rev-vdW-DF2 predicts that a sheet of WMoTe4 in Pmmn (2 layers) has an IP of 4.97 eV. As measured, SiO2 (amorphous) has an ionisation energy of 9.4 eV. WC gives the (110) surface plane of orthorhombic tridymite (silica) in C2221 (thickness t = 4.4 Å) an IP of 8.12 eV. When the (110) surface of TiO2 (P42/mnm) is measured, the ionisation energy is 8.2 eV ((110) face). PBE predicts that the (110) surface of rutile TiO2 in P42/mnm (16.2 Å film) has an IP of 7.23 eV. HSE06 predicts that a sheet of Sn2Pt2Se3S5 (remark: doubtful) has an IP of 6.29 eV. PBE gives the PbCdSSe(11-20) surface in R3m (thickness t = 8.3 Å) an IP of 5.28 eV. SCAN predicts that the CaMgH4(100) surface in P21/m (thickness t = 5.8 Å) has an IP of 6.00 eV. HSE06@PBE predicts that the (100) surface of InAl2PAs2 in I-4m2 (6.1 Å film) has an IP of 5.51 eV. PBEsol gives the (010) surface of MgSiP2 in Pna21 (4.0 Å film) an IP of 5.93 eV. Experiment gives the (110) surface of CdTe (F-43m) an ionisation energy of 5.78 eV ((110) face). HSE06@PBE predicts that the zinc-blende cadmium telluride(110) surface (thickness t = 13.8 Å) has an IP of 5.64 eV. Experimentally, the (110) surface of AlSb (F-43m) has an ionisation energy of 5.22 eV ((110) face). HSE06 predicts that the (110) surface of AlSb in F-43m (6.5 Å film) has an IP of 5.26 eV. HSE06 predicts that a sheet of Ge4TeSe3 has an IP of 4.73 eV. PBE0@PBE predicts that the MgZn3O4(010) surface in Cm (thickness t = 6.5 Å) has an IP of 7.80 eV. HSE03 gives a V_Se^0 center in a sheet of Al2SeS (calculated in a cell of 36 atoms) (remark: doubtful) an IP of 6.05 eV. PBE+D3(BJ) gives a nanosheet of Sb4SeTe5 in P2/m (2 layers thick) an IP of 4.71 eV. PBEsol predicts that the In2GaAsSb2(11-20) surface in P3m1 (thickness t = 4.4 Å) has an IP of 4.91 eV. Experiment gives the (110) surface of GaAs (F-43m) an ionisation energy of 5.4 eV (single crystal, (110) face, cleaved surface, photoelectric yield spectra). PBE+D3(BJ) predicts that the (110) surface of zinc-blende GaAs in F-43m (4.0 Å film) has an IP of 5.18 eV. PBE+D3 gives a nanosheet of BiSb3Te6 an IP of 4.87 eV. PBE gives a nanosheet of CrSiTeS2 (remark: not the ground state) an IP of 5.49 eV. PBE+D3 predicts that the (001) surface of cubic RbBH4 in F-43m (17.4 Å film) has an IP of 6.55 eV. PBE gives a film, in (11-20) orientation, of CdZnS2 (thickness ≈ 8 Å, indices referred to the ordered cell, O substituted for the outermost S) an IP of 5.87 eV. PBEsol predicts that the Ga3AlAs2Sb2(11-20) surface in P3m1 (thickness t = 10.5 Å) has an IP of 4.88 eV. LDA gives the In4NP2As(11-20) surface in R3m (thickness t = 10.2 Å) an IP of 5.12 eV. HSE06 gives a nanosheet of Sc4SeS5 (remark: doubtful) an IP of 7.12 eV. vdW-DF-cx predicts that the MgCdZn2S4(11-20) surface in R3m (thickness t = 7.8 Å) has an IP of 6.03 eV.